Simulation summary

Scandium-site zirconium in Sc2PBi (space group No. 166) (site fraction 1/14) was studied in DFT (PBEsol), where its substitution energy equals 0.36 eV.
Within r2SCAN meta-GGA, a (100)-oriented surface of Au-Cu-In compound Au4Cu4In (space group No. 87) (d_slab = 16.1 Å) is found to have a computed band gap of 0.00 eV.
Within HSE06@PBE, a (100)-oriented surface of cadmium selenate (space group No. 31) (d_slab = 13.1 Å) is found to have a computed smallest direct gap of 4.244 eV.
Silver-site lithium in Ag-Cu-Zn compound AgCu5Zn4 (space group No. 123) (site fraction 1/4) was studied in HSE06 hybrid DFT (remark: doubtful: it relaxed to a cell whose proportions differ from the given one's by over 8%), where its density of states within about 0.4 eV of the Fermi level equals 0.201 states/eV per atom.
Within SevenNet-l3i5+D3(BJ) (machine-learned potential), cadmium metagermanate (space group No. 167) is found to have an elastic Debye temperature of 452.9 K.
The (10-10) surface of La6RhCo2 (space group P-31m) (12.1 Å film) was studied in r2SCAN meta-GGA, where its mean distance to the nearest neighbour equals 2.627 Å, its distance between the film's outermost nuclei equals 10.11 Å and its shortest distance between two atoms equals 2.480 Å.
Within HSE06 hybrid DFT, cadmium-site aluminum (site 1 of 2) in cadmium mercury zinc telluride (Cd2HgZn2Te5) (space group No. 8) (site fraction 1/6) is found to have a computed gap between filled and empty levels of 0.000 eV.
Within optB88-vdW, the (311) surface of RuRh3 (space group Pm-3m) (9.1 Å film) (remark: doubtful: it includes the strain energy of another functional's geometry) is found to have a surface energy of 2.83 J/m².
Within r2SCAN+SOC, phosphorus-site sulfur in In2GaPAs2 (space group No. 1) (site fraction 1/6) (remark: doubtful: it includes the strain energy of another functional's geometry) is found to have a substitution energy of 0.20 eV.
Within HSE06 hybrid DFT, barium metaniobate (space group No. 55) is found to have a volume of 13.8 Å³ per atom. When BaNb2O6 (P21/c) is measured, the volume is 13.86 Å³/atom (diffraction).
Within TM, a neutral Cr-on-Sb antisite in CrPt6Sb (space group P4/mmm) (32-atom cell, from the pure elements) (remark: doubtful: it includes the strain energy of another functional's geometry) is found to have a formation energy of -0.01 eV.
Within DFT (PBEsol), Nb substituting for Mg in Mg2Si (space group Fm-3m) (2.5% Nb) (remark: doubtful: the moment doesn't fit the electron count, so bands are partly filled on this k-mesh) is found to have a net spin moment of the cell of 1.5 μB and a largest spin moment on one atom of 0.585 μB.
The (001) surface of Sc3MnC3 (space group Cmcm) (4.7 Å film) was studied in PET-OMat-S (machine-learned potential), where its surface energy equals 1.27 J/m².
A 2D sheet of chromium gallium selenide (CrGaSe3) (space group No. 36) (2 layers thick) was studied in DFT-LDA, where its net magnetic moment equals 0.60 μB per atom.
mercury zinc tin antimonide (HgZnSn2Sb4) (space group No. 40) was studied in r2SCAN meta-GGA, where its volume equals 33.4 Å³ per atom.
Bi substituting for S (next to 1 Ag, 1 Cd and 2 In) in AgCd2InS4 (space group Cm) (1 in 16) was studied in PET-MAD-S 1.6 (machine-learned potential), where its substitution energy equals 2.16 eV.
Within DFT (PBEsol), the neutral fluorine self-interstitial in RbLiSiF6 (space group No. 149) (relative to the pure elements, supercell of 27 atoms) is found to have a formation energy of 0.94 eV.
Vanadium-site titanium in Nb-V-Ga compound NbV2Ga2 (space group No. 127) (site fraction 1/12) was studied in HSE06 hybrid DFT (remark: doubtful: it includes the strain energy of another functional's geometry), where its substitution energy equals -0.39 eV.
Within DFT (PBEsol), Ru substituting for Co in Mn6FeCo (space group P4/mmm) (1 in 4) (remark: doubtful) is found to have a substitution energy of 0.47 eV.
Within EAM (force field), ZrTiMoPd (space group F-43m) is found to have a shear modulus (Hill average) of 38.31 GPa, a Young's modulus (Hill average) of 106.5 GPa, an elastic constant C11 of 177.9 GPa, an elastic constant C12 of 152.5 GPa, an elastic constant C44 of 76.89 GPa and a Poisson's ratio (Hill average) of 0.390.
Within DFT (PBEsol), tin-site sodium in cassiterite (tin dioxide) (x_Na = 12.5%) is found to have a net spin moment of the cell of 2.966 μB and a largest spin moment on one atom of 0.508 μB.
Within HSE12, strontium-site sodium in Sr-Pd-Ga compound Sr2PdGa10 (space group No. 139) (site fraction 1/4) is found to have a density of states within about 0.4 eV of the Fermi level of 0.219 states/eV per atom.
A (11-20)-oriented surface of dysprosium thallium selenide (DyTlSe2) (space group No. 166) (d_slab = 4.1 Å) was studied in PET-OMat-S (machine-learned potential), where its surface energy equals 0.36 J/m².
A film with its surfaces parallel to the (100) planes of Pd-Zn-In compound Pd2ZnIn2 (thickness: approx. 10 Å, indexing: ordered cell, substitution: Mg for outermost In) was studied in r2SCAN meta-GGA, where its density of states within about 0.2 eV of the Fermi level equals 0.307 states/eV per atom.